Simulation summary

Fe4Pd5 (No. 139) was studied in mBEEF, where its volume equals 14 Å³ per atom.

Within r²SCAN, Be3ZnCd2S4Se2 (P1) is found to have a hole mass (harmonic mean over directions) of 0.448 m_e, a highest zone-centre vibration of the computed cell of 555.5 cm⁻¹ and an energy of mixing from Be2CdS2Se and Zn2CdS2Se in the Cmc21 structure of 6.230 meV/atom.

Within r²SCAN, WTiZr2S8 (No. 12) is found to have a density of 4.367 g/cm³, a mean distance to the nearest neighbour of 2.454 Å, a lattice constant a of 12.04 Å, a lattice constant b of 7.383 Å, a lattice constant c of 6.876 Å and a β of the conventional cell of 123.4 °.

ScTiP2 (No. 166) (at 15 GPa) was studied in BEEF-vdW, where its density of states within about 0.2 eV of the Fermi level equals 0.469 states/eV per atom and its mean Fermi velocity equals 4.680 10⁵ m/s.

BaSnF6 (No. 166) (+2% uniaxial strain along [11-20]) was studied in r²SCAN-L, where its calculated band gap equals 5.3 eV.

Within r²SCAN, La2SbTe (C2/m) is found to have a density of states within about 0.4 eV of the Fermi level of 0.477 states/eV per atom and a highest zone-centre vibration of the computed cell of 145.2 cm⁻¹.

Within HSEsol, ZrTi3C4 (No. 47) is found to have a volume of 11 Å³ per atom.

Within r²SCAN+D3(BJ), As2SSe2 (No. 166) (-2.25% biaxial strain in the (0001) plane) is found to have a calculated smallest direct gap of 0.771 eV.

Within PET-OMAD-S (machine-learned potential), CsCuCdS2 (Cmme) is found to have a formation energy of -0.7 eV per atom.

LaRu2GeP (No. 107) was studied in SevenNet-0 (machine-learned potential), where its shear modulus (Hill average) equals 34.64 GPa, its Young's modulus (Hill average) equals 94.50 GPa, its elastic constant C11 equals 204.1 GPa, its elastic constant C12 equals 117.7 GPa, its elastic constant C13 equals 86.19 GPa and its elastic constant C33 equals 118.5 GPa.

Within PET-MAD-S 1.6 (machine-learned potential), CaCu2Si (R-3m) is found to have an elastic constant C44 of 22.62 GPa, a Poisson's ratio (Hill average) of 0.257, a longitudinal speed of sound in a polycrystal of 5.430 km/s, a transverse speed of sound in a polycrystal of 3.107 km/s and an elastic Debye temperature of 393.1 K.

Cs2NaAsF6 (No. 225) was studied in HSE06+BSE, where its binding energy of the lowest direct exciton equals 1.371 eV, its energy of the lowest bright exciton equals 4.665 eV and its refractive index at 589 nm with excitons equals 1.687.

AgCu2I4 (No. 82) was studied in r²SCAN (remark: without LO-TO splitting), where its highest zone-center phonon equals 162 cm⁻¹.

Within r²SCAN+D3(BJ)-ATM, CsLi2F3 (No. 139) is found to have a mean electronic relative permittivity of 2.306, a long-wavelength refractive index (mean over directions) of 1.519 and a birefringence (extraordinary less ordinary index) of 0.000.

Ag4TiTeS3 (No. 8) was studied in r²SCAN, where its volume equals 24 Å³ per atom.

SiSSe (No. 65) (at 4 GPa) was studied in rev-vdW-DF2, where its volume equals 21 Å³ per atom.

Within r²SCAN+rVV10, Sc2TiZn (No. 123) is found to have a calculated band gap of 0.0 eV.

BaSr3O4 (Pm-3m) (-2% biaxial strain in the (001) plane) was studied in HSE, where its calculated band gap equals 3.7 eV.

Within revTPSS, Y2Ni2Te (No. 187) (-2% biaxial strain in the (0001) plane) is found to have a density of states within about 0.2 eV of the Fermi level of 1.121 states/eV per atom.

fluorite-type CoSi2 (Fm-3m) was studied in r²SCAN, where its volume equals 13 Å³ per atom. In the lab, it shows a volume of 12.87 Å³/atom (diffraction).

Within HSE, LaYGa2Al2 (No. 164) is found to have a density of states within about 0.2 eV of the Fermi level of 0.440 states/eV per atom.

Within LDA, L21 Co2MnGa (+1.5% uniaxial strain along [111]) is found to have a volume of 11 Å³ per atom.

W3Ta (No. 25) was studied in r²SCAN, where its density equals 18.28 g/cm³, its mean distance to the nearest neighbour equals 2.618 Å, its lattice constant a equals 5.101 Å, its lattice constant b equals 5.104 Å, its lattice constant c equals 5.111 Å and its mean distance from the Ta site to its first shell of neighbours equals 2.915 Å.

Ba3S2Te (No. 164) was studied in GGA-PBEsol, where its static dielectric constant equals 15.

WNi2 (No. 71) was studied in HSE (remark: without LO-TO splitting), where its highest zone-center phonon equals 273 cm⁻¹.

SrSnS2 (R-3m) (on the lattice of SrPbS2) was studied in HSE (remark: without LO-TO splitting), where its highest zone-center phonon equals 237 cm⁻¹.

Within HLE16, B2CTe (I-42d) is found to have an electron effective mass of 0.30 electron masses.

TiIrCoAl (No. 216) (on the lattice of HfIrCoAl) was studied in HSE, where its magnetic moment equals 0.2 μB per atom.

Mg2SeS (No. 115) (4 + 4 superlattice) was studied in PET-OMat-S (machine-learned potential), where its volume equals 25 Å³ per atom.

Within r²SCAN+D3(BJ), Ta2NbVS8 (No. 25) is found to have a lowest optical phonon at the zone centre (negative if imaginary) of 24.58 cm⁻¹.

Within EAM (force field), Ti6MoWCo4 (No. 139) is found to have a volume of 15 Å³ per atom.

KTaO3 (Pm-3m) (+2.4% shear strain between [110] and [001]) was studied in AM05, where its energy relative to the unstrained cell equals 2.311 meV/atom and its shear stress equals 2.484 GPa.